First-principles data

SrAu2Ga (space group C2/m) (on the lattice of SrCu2Ga) was studied in HISS (remark: without LO-TO splitting), where its maximum zone-center phonon frequency (no LO-TO splitting) equals 223 cm⁻¹.

Within r2SCAN, CuAu-type CuInS2 ((001) in-plane biaxial strain of +0.5%) (remark: without LO-TO splitting) is found to have a maximum zone-center phonon frequency (no LO-TO splitting) of 304 cm⁻¹. Measurements on unstrained CuInS2 (I-42d) find a highest zone-centre phonon of 328 cm⁻¹ (infrared spectroscopy).

CaF2-type CoSi2 was studied in PBEsol (remark: without LO-TO splitting), where its maximum zone-center phonon frequency (no LO-TO splitting) equals 343 cm⁻¹.

normal spinel MgAl2O4 (ε_[110] = +0.8%, uniaxial) was studied in r2SCAN (remark: without LO-TO splitting), where its maximum zone-center phonon frequency (no LO-TO splitting) equals 772 cm⁻¹. Experimentally, unstrained MgAl2O4 (cubic spinel, Fd-3m) has a highest zone-centre phonon of 782 cm⁻¹ (single crystal, Raman spectroscopy).

Within HSE06, Nb4CuSn (space group I422) (on the lattice of Nb4CuGa) (remark: without LO-TO splitting) is found to have a maximum zone-center phonon frequency (no LO-TO splitting) of 336 cm⁻¹.

Within PET-MAD-S 1.6 (machine-learned potential), Nb2W3Mo4 (space group P-3m1) (-1% biaxial strain in the (0001) plane) (remark: without LO-TO splitting) is found to have a maximum zone-center phonon frequency (no LO-TO splitting) of 224 cm⁻¹.

Within PET-OMat-S (machine-learned potential), RhAg4 (space group I4/m) (+2.4% strain along [001], no Poisson relaxation) (remark: without LO-TO splitting) is found to have a maximum zone-center phonon frequency (no LO-TO splitting) of 156 cm⁻¹.

Within PBEsol, Ag2ZnSnS4 (space group I-42m) (-0.5% biaxial strain in the (110) plane) (remark: without LO-TO splitting) is found to have a maximum zone-center phonon frequency (no LO-TO splitting) of 331 cm⁻¹.

YSc4InN6 (space group P-3m1) was studied in PBEsol (remark: without LO-TO splitting), where its maximum zone-center phonon frequency (no LO-TO splitting) equals 620 cm⁻¹.

FrRb2TaO4 (space group I-42m) (-2% biaxial strain in the (001) plane) was studied in r²SCAN+D3(BJ)-ATM (remark: without LO-TO splitting), where its maximum zone-center phonon frequency (no LO-TO splitting) equals 839 cm⁻¹.

CuBiOTe (space group P4/nmm) (-0.75% uniaxial strain along [100]) was studied in PET-MAD-S 1.6 (machine-learned potential) (remark: without LO-TO splitting), where its maximum zone-center phonon frequency (no LO-TO splitting) equals 386 cm⁻¹.

Within PBEsol, Cd4ZnSSe4 (space group R3m) (remark: without LO-TO splitting) is found to have a maximum zone-center phonon frequency (no LO-TO splitting) of 280 cm⁻¹.

Within HSE06, Ta2VMo2 (space group R-3m) (remark: without LO-TO splitting) is found to have a maximum zone-center phonon frequency (no LO-TO splitting) of 234 cm⁻¹.

Within r2SCAN, Cd3SnSe2Te2 (space group Fmm2) (remark: without LO-TO splitting) is found to have a maximum zone-center phonon frequency (no LO-TO splitting) of 141 cm⁻¹.

FrPb2F5 (space group I4/mmm) was studied in HSE06 (remark: without LO-TO splitting), where its maximum zone-center phonon frequency (no LO-TO splitting) equals 284 cm⁻¹.

Within r2SCAN, ordered Sc0.25Al0.75N (space group P3m1) ((0001) in-plane biaxial strain of +1%) (remark: without LO-TO splitting) is found to have a maximum zone-center phonon frequency (no LO-TO splitting) of 817 cm⁻¹.

Within PET-MAD-S 1.6 (machine-learned potential), Pd2Cu3In (space group P-62m) (remark: without LO-TO splitting) is found to have a maximum zone-center phonon frequency (no LO-TO splitting) of 230 cm⁻¹.

Within PET-OMAD-S+D3(BJ) (machine-learned potential), Sn3S2Se4 (space group P-3m1) (+3% biaxial strain in the (0001) plane) (remark: doubtful: it relaxed to a cell whose proportions differ from the given one's by over 8%; without LO-TO splitting) is found to have a maximum zone-center phonon frequency (no LO-TO splitting) of 289 cm⁻¹.

TaNb3Ti2C3 (space group P3m1) was studied in PBEsol (remark: without LO-TO splitting), where its maximum zone-center phonon frequency (no LO-TO splitting) equals 658 cm⁻¹.

Within r2SCAN, YAlCO (space group P63mc) (remark: without LO-TO splitting) is found to have a maximum zone-center phonon frequency (no LO-TO splitting) of 797 cm⁻¹.

Within PBEsol, Cd2PbS2Te (space group I-4m2) (remark: without LO-TO splitting) is found to have a maximum zone-center phonon frequency (no LO-TO splitting) of 248 cm⁻¹.

B2 NiMn was studied in PBEsol (remark: without LO-TO splitting), where its maximum zone-center phonon frequency (no LO-TO splitting) equals 259 cm⁻¹.

Pt2Ni3 (space group R-3m) was studied in EAM (force field) (remark: without LO-TO splitting), where its maximum zone-center phonon frequency (no LO-TO splitting) equals 285 cm⁻¹.

Within PBEsol, HfTi2Ga (space group P4/mmm) (remark: without LO-TO splitting) is found to have a maximum zone-center phonon frequency (no LO-TO splitting) of 252 cm⁻¹.

Mg2ZnN2 (space group I4/mmm) (at p = 16 GPa) was studied in PBEsol (remark: without LO-TO splitting), where its maximum zone-center phonon frequency (no LO-TO splitting) equals 784 cm⁻¹.

Within PBEsol, BiPO4 (space group Cmcm) (at 8 GPa) (remark: without LO-TO splitting) is found to have a maximum zone-center phonon frequency (no LO-TO splitting) of 1070 cm⁻¹. Experiment gives BiPO4 (P21/c) at ambient pressure a highest zone-centre phonon of 1076 cm⁻¹ (FTIR of powder).

TaV2C (space group Cmcm) was studied in r2SCAN (remark: without LO-TO splitting), where its maximum zone-center phonon frequency (no LO-TO splitting) equals 575 cm⁻¹.

La3CoSb (space group Pm-3m) was studied in PBEsol (remark: without LO-TO splitting), where its maximum zone-center phonon frequency (no LO-TO splitting) equals 142 cm⁻¹.

Within HSE06, BaCuP (space group P63/mmc) (remark: without LO-TO splitting) is found to have a maximum zone-center phonon frequency (no LO-TO splitting) of 227 cm⁻¹.

Rb2BaThS4 (space group P2/m) (on the lattice of Rb2BaThSe4) was studied in PBEsol (remark: without LO-TO splitting), where its maximum zone-center phonon frequency (no LO-TO splitting) equals 263 cm⁻¹.

infinite-layer SrCuO2 (space group P4/mmm) (shear strain of +4.5% between the [110] and [001] directions) was studied in vdW-DF-cx (remark: without LO-TO splitting), where its maximum zone-center phonon frequency (no LO-TO splitting) equals 515 cm⁻¹. As measured, unstrained SrCuO2 (Cmcm) has a highest zone-centre phonon of 580 cm⁻¹ (single crystal, polarized far-infrared reflectivity fit).

Within PBEsol, Si (space group C2/m) (ε_[100] = +1%, uniaxial) (remark: without LO-TO splitting) is found to have a maximum zone-center phonon frequency (no LO-TO splitting) of 531 cm⁻¹. Experiment gives unstrained Si (diamond, Fd-3m) a highest zone-centre phonon of 520.2 cm⁻¹ (single crystal, 298 K, Raman scattering).